Simulation summary

At the HISS level, the (11-20) surface of SrAgBi (space group P63mc) (9.8 Å film) shows a theoretical band gap of 0.5 eV.
At the LDA level, a (110) slab of tetragonal TlLiSe$_2$ (space group #122) (6.3 Å film) shows a theoretical band gap of 1.1 eV.
At the rev-vdW-DF2 level, monoclinic Ga$_4$InAlTe$_3$S$_3$ (space group #8) shows a theoretical band gap of 1.0 eV.
According to optB88-vdW, tetragonal Cd$_4$HgSTe$_4$ (space group #82) has a theoretical band gap of 0.4 eV.
According to PBEsol+SOC, orthorhombic In$_2$CeLa$_2$ (space group #71) has a theoretical band gap of 0.0 eV.
According to HSE06, rhombohedral LuOF (lutetium oxide fluoride) (space group #166) has a theoretical band gap of 6.9 eV.
At the HSE06 level, tetragonal Al$_5$AgCo$_4$ (space group #123) shows a theoretical band gap of 0.0 eV.
At the r2SCAN level, the (010) surface of FeAl (space group Imma) (8.0 Å film) shows a theoretical band gap of 0.0 eV. Experiment gives bulk FeAl (Pm-3m) a band gap of 0 eV (metallic, no gap).